First-principles data

crystal, space group, case, theory, remark, result, experimental value
SnZnCdO₄, "Pmma, #51", -, MACE-MPA-0+D3(BJ) (machine-learned potential), -, heat of formation -1.62 eV per atom, -
SnBaAg₂S₄, "C2/m, #12", -, PET-OMat-S (machine-learned potential), -, average volume per atom 24.3 Å^3/atom, SnBaAg2S4 (I222): volume = 24.78 Å³/atom (diffraction)
TiZr₂Pb₃O₉, "Amm2, #38", -, PBE0, -, theoretical min. direct gap 4.753 eV, -
Mo6GaBi, Pm-3, -, WC, -, mean density of states in a window of roughly ±0.2 eV centred on EF 0.536 states/eV per atom, -
PdNi, "P6̄m2, #187", -, PET-OMat-S (machine-learned potential), -, average volume per atom 13.3 Å^3/atom, -
HgCdSTe, "P3m1, #156", "+2% biaxial strain in the (0001) plane, other dimensions held", Stillinger-Weber (force field), without LO-TO splitting, ω_max(Γ) 313 cm⁻¹, -
Sb₂Te₃, -, "freestanding sheet, +4% uniaxial strain in its plane, at right angles to a shortest lattice vector", DFT (LDA), -, resulting in-plane strain in the transverse direction -0.611 %, -
Al3Ga4As7, R3m, -, GFN1-xTB (tight binding), -, lowest q = 0 optical phonon frequency ν_opt (minus sign if imaginary) 28.49 cm⁻¹, -
AlIn₂Sb₃, "C222₁, #20", -, SCAN, -, theoretical energy band gap 0.40 eV, -
1T-HfS2, P-3m1, -, optB88-vdW, -, average volume per atom 22.2 Å^3/atom, -
Ag₃Ca₃P₂Sb, "P6̄, #174", -, DFT-PBE, without LO-TO splitting, ω_max(Γ) 228 cm⁻¹, -
ZrNBr, -, freestanding sheet, DFT-PBE, -, avg. NN distance rNN 2.357 angstrom; vertical height h between the lowest and highest atoms 5.967 angstrom; a 3.618 angstrom; lattice constant b 4.127 angstrom; average Zr-site bond length (4 nearest neighbors) 2.149 angstrom, -